First-principles data

TbAuCu4 (F-43m, No. 216), on the lattice of UAuCu4 / GGA-PBEsol (remark: doubtful) / density of states within about 0.2 eV of the Fermi level: 1.611 states/eV per atom
In$_6$Te$_2$S (C2/m) / MS0 / density of states within about 0.2 eV of the Fermi level: 0.287 states/eV per atom
CuAuTe (Cmcm) / LDA / density of states within about 0.2 eV of the Fermi level: 0.158 states/eV per atom
Ni$_2$PdPt$_2$Co$_3$ (Pmmm), +1.2% [001] uniaxial strain / r²SCAN / density of states within about 0.2 eV of the Fermi level: 0.799 states/eV per atom / spin polarisation near the Fermi level: -63.16 % / largest spin moment on one atom: 2.149 μB / energy relative to the unstrained cell: 0.848 meV/atom / uniaxial stress, positive in tension: 1.922 GPa
Zn$_6$CuPtBa$_2$ (Fm$\bar{3}$m) / TASK (remark: doubtful) / density of states within about 0.2 eV of the Fermi level: 0.542 states/eV per atom
Ga$_2$InAgBa (Imm2) / GGA-PBEsol / density of states within about 0.2 eV of the Fermi level: 0.403 states/eV per atom
AgRb$_2$F$_5$ (P4/mmm), -1% [100] uniaxial strain / r²SCAN / density of states within about 0.2 eV of the Fermi level: 0.640 states/eV per atom / energy relative to the unstrained cell: 0.410 meV/atom / uniaxial stress, positive in tension: -0.332 GPa
V5Pb (Cmmm) / rVV10 / density of states within about 0.2 eV of the Fermi level: 0.947 states/eV per atom
SnTe (P6$_3$/mmc) / r²SCAN / density of states within about 0.2 eV of the Fermi level: 0.138 states/eV per atom / energy relative to the I4/mmm structure: 9.57 meV/atom / mean Fermi velocity: 5.777 10⁵ m/s
Mn5Fe4Ni (P4/mmm) / optPBE-vdW / density of states within about 0.2 eV of the Fermi level: 1.143 states/eV per atom / spin polarisation near the Fermi level: 50.51 % / largest spin moment on one atom: 2.947 μB
AlRh$_2$Ta (P4/mmm) / BEEF-vdW / density of states within about 0.2 eV of the Fermi level: 0.533 states/eV per atom / mean Fermi velocity: 5.624 10⁵ m/s / shear modulus (Hill average): 106.0 GPa / Young's modulus (Hill average): 272.6 GPa / elastic constant C11: 371.2 GPa / elastic constant C12: 113.9 GPa
Ni$_3$Te$_4$ (C2/m), under an applied pressure of 4.5 GPa / GGA-PBEsol / density of states within about 0.2 eV of the Fermi level: 0.537 states/eV per atom
Zr$_4$C$_3$ (R$\bar{3}$m) / r²SCAN+rVV10 / density of states within about 0.2 eV of the Fermi level: 0.335 states/eV per atom
NbHf$_2$Se$_3$Te$_3$ (P3m1), -2% biaxial strain parallel to (0001) / MS-PBEl / density of states within about 0.2 eV of the Fermi level: 0.438 states/eV per atom
Al$_5$CuRh$_4$ (P4/mmm), +2.4% biaxial strain parallel to (001) / WC (remark: doubtful) / density of states within about 0.2 eV of the Fermi level: 0.356 states/eV per atom
Pt$_5$PdB$_2$ (Immm) / HSE / density of states within about 0.2 eV of the Fermi level: 0.357 states/eV per atom
ordered CaIn$_{0.8}$Al$_{0.2}$ (P4/mmm), cell parameters taken from Ca$_5$Mg$_4$Al / r²SCAN-L / density of states within about 0.2 eV of the Fermi level: 0.465 states/eV per atom
ZnCuAu$_2$ (P4/mmm) / r²SCAN+D3(BJ) / density of states within about 0.2 eV of the Fermi level: 0.260 states/eV per atom
HgS (Pm$\bar{3}$m), cell parameters taken from PbS / mBEEF / density of states within about 0.2 eV of the Fermi level: 1.261 states/eV per atom / mean Fermi velocity: 3.347 10⁵ m/s
TaBaP$_2$ (R$\bar{3}$m) / HSE / density of states within about 0.2 eV of the Fermi level: 0.469 states/eV per atom / mean Fermi velocity: 5.146 10⁵ m/s / shear modulus (Hill average): 54.86 GPa / Young's modulus (Hill average): 137.4 GPa / elastic constant C11: 150.1 GPa / elastic constant C12: 47.52 GPa
Ba2FeBiO6 (Fm-3m) / LAK (remark: not the ground state) / density of states within about 0.2 eV of the Fermi level: 0.177 states/eV per atom / spin polarisation near the Fermi level: 31.04 % / largest spin moment on one atom: 3.224 μB
Gd2BiO2 (I4/mmm), +3% shear strain between [100] and [001] / BEEF-vdW / density of states within about 0.2 eV of the Fermi level: 0.145 states/eV per atom / spin polarisation near the Fermi level: -13.83 % / largest spin moment on one atom: 6.743 μB
TiFeNiAl (F-43m) / mBEEF / density of states within about 0.2 eV of the Fermi level: 0.355 states/eV per atom / mean Fermi velocity: 3.703 10⁵ m/s / spin polarisation near the Fermi level: 91.12 %
UWN4 (P4/mmm), +0.5% biaxial strain in the (001) plane / HSE12 / density of states within about 0.2 eV of the Fermi level: 0.089 states/eV per atom / energy relative to the unstrained cell: 1.295 meV/atom / mean in-plane stress, positive in tension: 3.894 GPa
Ru$_2$GdSi$_2$ (I4/mmm) / LDA+U / density of states within about 0.2 eV of the Fermi level: 0.494 states/eV per atom / spin polarisation near the Fermi level: -6.65 % / largest spin moment on one atom: 7.083 μB [observed: ordered moment = 6.98 μB (for Gd, at 5 K, by neutron diffraction, on a powder)]
Al$_5$Cu$_4$Ir (P4/mmm) / r²SCAN+rVV10 / density of states within about 0.2 eV of the Fermi level: 0.273 states/eV per atom
Ni$_4$Pd$_3$Pt (I4/mmm), +3% biaxial strain parallel to (001) / TM / density of states within about 0.2 eV of the Fermi level: 1.273 states/eV per atom / spin polarisation near the Fermi level: -71.91 % / largest spin moment on one atom: 0.799 μB
MoN (P6$_3$/mmc), -0.5% biaxial strain parallel to (11$\bar{2}$0) / r²SCAN+SOC / density of states within about 0.2 eV of the Fermi level: 0.356 states/eV per atom
TiCo2Al (Fm-3m), on the lattice of TiPt2Al / TM / density of states within about 0.2 eV of the Fermi level: 0.428 states/eV per atom / mean Fermi velocity: 3.637 10⁵ m/s / spin polarisation near the Fermi level: 68.50 % / largest spin moment on one atom: 0.888 μB
GaV$_2$C (P6$_3$/mmc) / r²SCAN+rVV10 / density of states within about 0.2 eV of the Fermi level: 0.560 states/eV per atom
Fe$_2$CrSi$_3$ (Cmmm) / vdW-DF2 / density of states within about 0.2 eV of the Fermi level: 0.527 states/eV per atom / spin polarisation near the Fermi level: -12.53 % / largest spin moment on one atom: 1.607 μB
Sn$_4$SSe$_2$Te (R3m), cell parameters taken from Ge$_4$SSe$_2$Te / r²SCAN / density of states within about 0.2 eV of the Fermi level: 0.146 states/eV per atom